Simulation summary

PdSiS2Se [C2/m], As substituting for Se, 1 in 6
functional: r2SCAN+rVV10
lattice constant a: 14.22 Å
lattice constant b: 3.389 Å
lattice constant c: 9.401 Å
mean distance from the doped site to its 3 nearest neighbours: 2.395 Å
change in volume per atom: -0.255 %

rhombohedral Al3InP2As2 [R3m], tellurium incorporated on the phosphorus sublattice (Te_P) (next to 1 Al and 3 In), substitution level 1/8
functional: r²SCAN
lattice constant a: 4.038 Å
lattice constant c: 39.73 Å
mean distance from the doped site to its 4 nearest neighbours: 2.765 Å
change in volume per atom: 1.799 %

BeH2O2 [P212121]
functional: r²SCAN
lattice constant a: 4.507 Å
lattice constant b: 4.634 Å
lattice constant c: 6.958 Å
observed: a = 4.534, b = 4.625, c = 7.038 Å (diffraction, on the paper's own axes)

tetragonal AlZn2AgO4 [I-42m]
functional: r²SCAN
lattice constant a: 4.817 Å
lattice constant c: 8.354 Å